Computed values

trigonal SnSi₂Ge₃ (P3m1), +1% biaxial strain in the (0001) plane, other dimensions held
functional: r²SCAN+rVV10
remark: doubtful: the gap is so narrow that the bands may be crossed or inverted
theoretical energy band gap: 0.04 eV

2H-CuInO₂, +1.6% biaxial strain in the (11-20) plane
functional: PBE
volume: 14.5 A^3/atom
experimental value: unstrained CuInO2 (R-3m): volume = 13.60 Å³/atom (diffraction)

trigonal ordered Ta₀.₅Nb₀.₅N (P3̄m1)
functional: r²SCAN+rVV10
remark: doubtful: it includes the strain energy of another functional's geometry
formation enthalpy: -1.39 eV/atom

GeSc2Se2Te2 (Imm2)
functional: PBE
electron band mass: 0.46 m₀

GaTaS2Se2 (P2/m)
functional: LDA
remark: doubtful: it includes the strain energy of another functional's geometry
formation enthalpy: -0.70 eV/atom

cubic TiN (Fm3̄m), on the lattice of ZrN
functional: MACE-MPA-0 (machine-learned potential)
incompressibility: 93 GPa
experimental value: unstrained TiN (rock salt (B1), Fm-3m): bulk modulus = 288 GPa

ordered Hf₀.₅Zr₀.₅S₂, atomically thin sheet, +3% biaxial strain in its plane
functional: PBE0@PBE
ionization energy: 7.53 eV

Hf2Nb2Mo2C5 (Cm), +1.6% biaxial strain in the (001) plane
functional: r²SCAN
first-shell Nb bond distance (max.): 2.329 Å
strain component in the direction normal to (001): -0.927 %

trigonal In₃GaTe₂Se₂ (P3m1), +1% biaxial strain in the (0001) plane
functional: PBE+D3(BJ)
volume: 31.0 A^3/atom

monoclinic Ga₅AlN₆ (Cm), -1.2% biaxial strain in the (001) plane
functional: GFN1-xTB (tight binding)
volume: 12.7 A^3/atom

tetragonal SrEuCuO₄ (I4mm)
functional: PW91+U
net magnetization: 0.86 μB per atom

tetragonal PbTiO₂Se (P4/mmm), on the lattice of PbTiO2S
functional: PBE
remark: doubtful
G_VRH: 62.35 GPa
VRH-averaged elastic modulus E: 163.1 GPa
elastic constant C11: 286.0 GPa
elastic constant C12: 168.9 GPa
elastic constant C13: 43.00 GPa
elastic constant C33: 233.3 GPa

trigonal Ga₂AlBAs₄ (P3m1), -4.5% uniaxial strain along [1-100], other dimensions held
functional: PBEsol
wavenumber of the lowest-lying optical phonon at the Brillouin zone centre (negative if imaginary): 44.76 cm^-1

tetragonal Ba₂SrCaTi₄O₁₂ (I4/mmm)
functional: rigid-ion Morse (force field)
volume: 12.3 A^3/atom

GeSi5 (P3m1), +0.75% biaxial strain in the (0001) plane
functional: PBEsol
energy difference ΔE with respect to the unstrained lattice: 1.458 meV atom⁻¹
avg. in-plane stress (+ = tension): 1.545 GPa

TaNbC (P3m1), +2% uniaxial strain along [1-100]
functional: PBEsol
volume: 13.8 A^3/atom